- WMo3Te8 (Imm2), +1% uniaxial strain along [001], other dimensions held: rev-vdW-DF2 elastic strain energy 0.920 meV atom⁻¹, uniaxial stress (tension positive) 1.236 GPa
- Ti$_8$C$_5$ (No. 166), uniaxially strained by +0.75% along [0001]: RPBE density of electronic states g(E) within roughly 0.4 eV on either side of the Fermi level 0.509 states/eV per atom
- CdSc2SnO6 (P-6m2), at 3 GPa: DFT-LDA mean atomic volume 12 Å³/atom
- TaCuAl2 (I4/mmm): PET-OMAD-S (machine-learned potential) E$_f$ -0.1 eV/atom
- Sc$_3$GaO$_6$ (No. 146), fixed In$_3$GaO$_6$ cell: DFT-LDA m$_e$* 1.67 m₀
- PtMn2 (Immm): DFT-LDA (remark: not the ground state) magnetic moment per atom 0.0 Bohr magnetons per atom
- ordered Ga$_{0.25}$Al$_{0.75}$As (No. 8), shear strain of +3% between the [001] and [010] directions: GGA-PBE harmonic mean of the directional hole effective masses 0.233 m₀
- HfWSe$_5$ (No. 107), P = 1 GPa: GGA-PBE cell parameter a 6.836 angstrom, c 11.89 angstrom, density 4.528 g/cc, mean distance to the closest neighbouring atom 2.406 angstrom, d$_{min}$(W–first shell) 2.333 angstrom, distance from tungsten to the furthest atom in its first coordination sphere 2.427 angstrom
- BaAl$_2$SnO$_6$ (No. 123): GGA-PBE mean atomic volume 11 Å³/atom
- AgAlSb$_4$O$_{12}$ (No. 10): PET-OMat-S (machine-learned potential) mean atomic volume 12 Å³/atom
- CoNi$_3$Si$_2$ (No. 26), shear strain of +1.5% between the [100] and [010] directions: SevenNet-0 (machine-learned potential) elastic strain energy 0.384 meV atom⁻¹, shear stress σ$_s$ 0.751 GPa
- NaHgAs$_3$O$_6$ (No. 146): MACE-MPA-0 (machine-learned potential) mean atomic volume 19 Å³/atom
- Na$_2$AgAl$_3$O$_6$ (No. 15): r2SCAN+D3(BJ) m$_e$* 0.46 m₀
- CaTiN$_2$ (No. 187): GGA-PBE E$_f$ -0.9 eV/atom
- ordered ZnS$_{0.8}$Te$_{0.2}$ (No. 119): PET-OMat-S (machine-learned potential) elastic stiffness constant C$_{44}$ 38.14 GPa, ν (Hill average) 0.296, aggregate compressional wave velocity V$_P$ 4.777 km s⁻¹, transverse elastic wave velocity in the polycrystal 2.572 km s⁻¹, Debye temperature derived from elastic moduli 305.5 K
- ordered Sn$_{0.75}$Ge$_{0.25}$O$_2$ (No. 71): GGA-PBE density 6.473 g/cc, mean distance to the closest neighbouring atom 1.992 angstrom
- MoCSi (No. 107): optB88-vdW density of electronic states g(E) within roughly 0.2 eV on either side of the Fermi level 0.633 states/eV per atom, avg. Fermi velocity v$_F$ 4.544 10⁵ m/s
- Cd$_2$AsI (No. 156): r2SCAN+rVV10 mean atomic volume 33 Å³/atom
- In$_{10}$GaSn (No. 5), biaxially strained by +2.4% in the (001) plane: DFT-LDA density of electronic states g(E) within roughly 0.4 eV on either side of the Fermi level 0.501 states/eV per atom
- AlBAs$_2$, two-dimensional crystal: rSCAN IP 5.3 eV
- Si2GeSn (P3m1), -4.5% biaxial strain in the (0001) plane: r²SCAN lattice strain perpendicular to the (0001) planes 3.090 %
- B1 AlN: PET-OMat-S (machine-learned potential) aggregate compressional wave velocity V$_P$ 10.87 km s⁻¹, transverse elastic wave velocity in the polycrystal 6.811 km s⁻¹, Debye temperature derived from elastic moduli 1098 K; vs lab value: AlN (P63mc): longitudinal speed of sound = 10.79 km/s (ceramic, average over several tests, plate impact tests), transverse speed of sound = 6280 m/s (ceramic); AlN (hexagonal, P63mc): Debye temperature = 950 K (from elastic constants, from polycrystalline elastic constants)
- PbCaFe$_2$O$_6$ (No. 123): GGA-PBEsol calculated band gap 0.0 eV
- HfZrCSe (R3m): GGA-PBE (remark: doubtful) avg. Fermi velocity v$_F$ 5.339 10⁵ m/s
- cubic CdS (No. 216), uniaxially strained by +3% along [001]: GGA-PBEsol mean atomic volume 25 Å³/atom; vs lab value: unstrained CdS (F-43m): volume = 24.81 Å³/atom (diffraction)
- ordered Sn$_{0.5}$Si$_{0.5}$O$_2$ (No. 113), fixed SnGeO$_4$ cell: DFT-LDA m$_e$* 0.23 m₀
- Ta3V7Ge6 (P-62m), +3% biaxial strain in the (10-10) plane: optB86b-vdW density of electronic states g(E) within roughly 0.4 eV on either side of the Fermi level 0.760 states/eV per atom
- La$_4$Mn$_3$FeSi$_4$ (No. 25): PET-OMat-S (machine-learned potential) mean atomic volume 21 Å³/atom
- TiHf$_2$VO$_8$ (No. 3): MACE-MPA-0 (machine-learned potential) lowest Γ-point phonon frequency excluding acoustic modes (imaginary reported as negative) -105.1 cm-1
- Pb2P2S7 (C2), +0.5% uniaxial strain along [001]: HSE06@PBE calculated E$_g$^dir 2.759 eV
- InB$_3$N$_2$P$_2$ (No. 44): DFT-LDA calculated band gap 0.5 eV
- Li2AgCd (F-43m): DFT-LDA calculated band gap 0.0 eV